{"compound": "ordered Zr₃Ga₀.₅Al₀.₅", "space_group": "P6̄m2, hexagonal", "method": "HSE06", "density of states within about 0.2 eV of the Fermi level [states/eV per atom]": 0.643}
{"compound": "BaSrGa₄O₈", "space_group": "P3̄1m, trigonal", "method": "r2SCAN+D4", "mean electron mass [m_e]": 0.36}
{"compound": "stannite Cu₂ZnGeSe₄", "space_group": "I4̄2m, tetragonal", "system": "-2.4% axial strain in the [100] direction", "method": "r²SCAN", "lowest optical phonon at the zone centre (negative if imaginary) [cm⁻¹]": 62.10}
{"compound": "ScAlO₃", "space_group": "P2₁/m, monoclinic", "method": "r2SCAN+D3(BJ)-ATM", "energy of formation [eV/atom]": -3.6}
{"compound": "K₃InCl₆", "space_group": "R3̄, rhombohedral", "method": "PET-OMAD-S (machine-learned potential)", "volume [Å³/atom]": 30, "measured": "K3InCl6 (P21/c): volume 27.65 Å³/atom (295 K, diffraction)"}
{"compound": "TiRu₇", "space_group": "Cmm2, orthorhombic", "method": "r²SCAN", "phonon-limited resistivity at 300 K [μΩ cm]": 28}
{"compound": "Rb₂K₂Sr₃CaAs₄", "space_group": "Fmm2, orthorhombic", "method": "PBEsol", "remark": "without LO-TO splitting", "top optical phonon [cm-1]": 204}
{"compound": "PoGa₂Se₄", "space_group": "I4/m, tetragonal", "method": "PBEsol", "theoretical smallest direct gap [eV]": 1.427}
{"compound": "InZrCu4", "space_group": "F-43m", "method": "HISS", "bulk modulus [GPa]": 127}
{"compound": "Na2HgO2", "space_group": "I4/mmm", "method": "PET-OMAD-S+D3(BJ) (machine-learned potential)", "mean lattice thermal conductivity at 300 K [W/(m K)]": 7.254, "lattice thermal conductivity across the c axis at 300 K [W/(m K)]": 6.793, "lattice thermal conductivity along the c axis at 300 K [W/(m K)]": 8.177, "mean lattice thermal conductivity at 300 K with a single isotope of each element [W/(m K)]": 7.306}
{"compound": "ZnTiN2", "space_group": "I-42d", "method": "HSE06+BSE", "binding energy of the lowest direct exciton [eV]": 0.251, "energy of the lowest bright exciton [eV]": 3.354, "refractive index at 589 nm with excitons": 2.899}
{"compound": "FePt2Ni", "space_group": "C2/m", "method": "r²SCAN", "net moment [μB/atom]": 1.3}
{"compound": "Mg₂PtO₄", "space_group": "Pbam, orthorhombic", "method": "r²SCAN", "lowest optical phonon at the zone centre (negative if imaginary) [cm⁻¹]": 88.65}
{"compound": "WO₂", "space_group": "Fm3̄m, cubic", "system": "external pressure of 5 GPa", "method": "MS2", "density of states within about 0.2 eV of the Fermi level [states/eV per atom]": 1.473, "mean Fermi velocity [10⁵ m/s]": 2.015}
{"compound": "TiPtAu₂", "space_group": "Cmcm, orthorhombic", "method": "LAK", "remark": "doubtful: it includes the strain energy of another functional's geometry", "energy of formation [eV/atom]": -0.3}
{"compound": "InAl₄PSb₄", "space_group": "I4̄, tetragonal", "method": "r²SCAN", "mean electron mass [m_e]": 0.31}
{"compound": "Ca₃SeTe₂", "space_group": "Immm, orthorhombic", "method": "r²SCAN", "remark": "without LO-TO splitting", "top optical phonon [cm-1]": 196}
{"compound": "ordered Ge₀.₂₅Si₀.₇₅", "space_group": "P6̄m2, hexagonal", "system": "(0001) in-plane biaxial strain of -2%", "method": "SOGGA11-X", "theoretical smallest direct gap [eV]": 3.506}
{"compound": "Gd₂Co₂Si₅Ge", "space_group": "Amm2, orthorhombic", "method": "r²SCAN", "energy of formation [eV/atom]": -0.6}
{"compound": "Pd₃PtSn₄", "space_group": "Pm, monoclinic", "method": "PET-MAD-S 1.6 (machine-learned potential)", "energy of formation [eV/atom]": -0.5}
{"compound": "Cs₂NaInH₆", "space_group": "Fm3̄m, cubic", "system": "external pressure of 4.5 GPa", "method": "r2SCAN+D3(BJ)-ATM", "lowest optical phonon at the zone centre (negative if imaginary) [cm⁻¹]": 92.66, "mean electronic relative permittivity": 3.899, "long-wavelength refractive index (mean over directions)": 1.975, "birefringence (extraordinary less ordinary index)": 0.000}
{"compound": "Mg3ZnGe2O8", "space_group": "Cm", "method": "PBEsol", "highest zone-centre vibration of the computed cell [cm⁻¹]": 717.4}
{"compound": "Sn₃SSe₂Te₃", "space_group": "P3m1, trigonal", "method": "rVV10", "density [g/cm³]": 5.978, "mean distance to the nearest neighbour [Å]": 2.901, "lattice constant a [Å]": 4.151, "mean distance from the Sn site to its 6 nearest neighbours [Å]": 2.934}
{"compound": "RuCo2Ga", "space_group": "Fm-3m", "method": "PET-OMat-S (machine-learned potential)", "energy of formation [eV/atom]": 0.0}